DFT results

crystal; space group; case; method; remark; result; measured
LiAlS2; P-3m1; -; r2SCAN+D3(BJ); -; electron effective mass m* 0.43 m_e; -
HgSiN2; I-42d; -; GGA-PBEsol; -; heat of formation -0.4 eV per atom; -
Cu3AsS4; P-43m; +2% uniaxial strain along [110]; HISS; -; "E_strain 2.087 meV atom⁻¹; uniaxial stress (tension positive) 1.821 GPa"; -
cesium cadmium tin telluride (Cs2Cd2SnTe4); C2/m; -1% uniaxial strain along [100]; r²SCAN; without LO-TO splitting; highest optical phonon frequency at Γ 160 cm-1; -
Hf2NbN3; Immm; -; r2SCAN+SOC; doubtful: it includes the strain energy of another functional's geometry; heat of formation -1.7 eV per atom; -
strontium magnesium zinc fluoride (SrMgZn2F8); Cmmm; +2.4% biaxial strain in the (001) plane, other dimensions held; r²SCAN; without LO-TO splitting; highest optical phonon frequency at Γ 470 cm-1; -
Ba4As2HBr; R-3m; +3% biaxial strain in the (0001) plane, other dimensions held; SOGGA; -; "orientationally averaged electronic relative permittivity εr,∞ 6.518; long-wavelength refractive index n∞ averaged over polarisation directions 2.553"; -
ordered Hg0.2Zn0.8Te; R3m; -; PET-OMat-S (machine-learned potential); -; volume per atom 31 Å^3/atom; -
Bi3S3O2; I4/mmm; +2.4% biaxial strain in the (001) plane; r2SCAN+D3(BJ); -; volume per atom 21 Å^3/atom; unstrained Bi3S3O2 (I4/mmm): volume 20.31 Å³/atom (diffraction)
indium gallium aluminum nitride (InGaAlN3); Cm; -; AFQMC; -; cohesive energy (E_coh) 4.719 eV per atom; -
mercury bismuth fluoride (HgBi2F8); C2/m; -; WC; doubtful: it relaxed to a cell whose proportions differ from the given one's by over 8%; electron effective mass m* 1.63 m_e; -
intermetallic NbAlCo4; F-43m; -; TM; doubtful; heat of formation -0.2 eV per atom; -
NiWO4; P2/c; -; HSE06; not the ground state; lowest optical-branch frequency at the BZ center (negative for an imaginary mode) 95.59 cm-1; -
intermetallic BaCaAuAg; Amm2; -; HSE06; -; theoretical band gap Eg 0.0 eV; -
B2Al2NAsP2; C2; -; LDA; doubtful: it includes the strain energy of another functional's geometry; formation energy referenced to the C2 phases of B2Al2NP3 and B2Al2NAs3 -19.61 meV atom⁻¹; -
ordered HgSe0.75Te0.25; Cm; -; Stillinger-Weber (force field); -; volume per atom 29 Å^3/atom; -
Au4Sn2Se3STe2; P1; on the lattice of Ag4Sn2Se3STe2; HSE06; -; theoretical smallest direct gap 1.583 eV; -
AgCuZnSnSe4; I-4; -; HSE12; -; volume per atom 25 Å^3/atom; -
Cd4Se3O; Cm; -; HSE06; -; theoretical band gap Eg 0.7 eV; -
B2 nickel monoaluminide; Pm-3m; -2% uniaxial strain along [110]; EAM (force field); -; volume per atom 11 Å^3/atom; unstrained NiAl (Pm-3m): volume 11.96 Å³/atom (diffraction)
strontium calcium telluride (Sr2CaTe3); P-3m1; -; OFR2; -; heat of formation -1.8 eV per atom; -
Pb2AlNbO6; Fm-3m; -; SevenNet-l3i5 (machine-learned potential); -; "arithmetic mean of the Voigt and Reuss shear moduli 78.25 GPa; Hill-averaged Young's modulus 203.4 GPa; elastic modulus C11 253.2 GPa; elastic modulus C12 127.0 GPa; elastic modulus C44 90.38 GPa; largest normal-mode wavenumber at the simulation cell's Brillouin-zone center 781.5 cm-1"; -
alpha-germanium monotelluride; -; -0.5% uniaxial strain along [1-100]; GGA-PBEsol; -; volume per atom 26 Å^3/atom; unstrained GeTe (Fm-3m): volume 26.81 Å³/atom (diffraction)
intermetallic Mn5Ir; C2/m; -; MACE-MPA-0 (machine-learned potential); not the ground state; volume per atom 12 Å^3/atom; -
B19 PtTi; Pmma; +3.38% shear strain between [100] and [010]; r²SCAN; -; "average nearest-neighbor distance 2.701 angstrom; minimum distance from Ti to its nearest neighbors 2.701 angstrom; longest Ti–X distance (X = first-shell neighbor) 3.000 angstrom"; -
TiSiC2; P63mc; -; EV93; -; mh* (harmonic average over directions) 0.732 m_e; -
W3Ru; Immm; -; GGA-PBEsol; -; "density of electronic states g(E) within roughly 0.2 eV on either side of the Fermi level 0.823 states/eV per atom; Fermi-surface average of vF 4.291 10⁵ m/s"; -
SrCsCO3F; P-6m2; -; PBEsol+D3(BJ); -; volume per atom 17 Å^3/atom; -
intermetallic NbCoNiAl; F-43m; +1% uniaxial strain along [111]; r²SCAN; without LO-TO splitting; highest optical phonon frequency at Γ 311 cm-1; -
Zr2MnZn3; R-3m; -; GGA-PBEsol; -; "density of electronic states g(E) within roughly 0.4 eV on either side of the Fermi level 0.770 states/eV per atom; arithmetic mean of the Voigt and Reuss shear moduli 71.29 GPa; Hill-averaged Young's modulus 177.9 GPa; elastic modulus C11 200.2 GPa; elastic modulus C12 75.70 GPa; elastic modulus C13 72.06 GPa"; -
ordered Ga0.25Al0.75N; P3m1; -; PET-OMat-S (machine-learned potential); -; "average lattice thermal conductivity at room temperature 136.1 W m⁻¹ K⁻¹; κ_lat ⊥ c at room temperature 168.4 W m⁻¹ K⁻¹; c-axis κ_lat at room temperature 71.62 W m⁻¹ K⁻¹; isotropic average of the lattice thermal conductivity tensor at room temperature in the absence of isotopic disorder 141.4 W m⁻¹ K⁻¹"; -
intermetallic AgHg2Ga; R3m; -; optB88-vdW; -; "density of electronic states g(E) within roughly 0.2 eV on either side of the Fermi level 0.305 states/eV per atom; Fermi-surface average of vF 8.764 10⁵ m/s"; -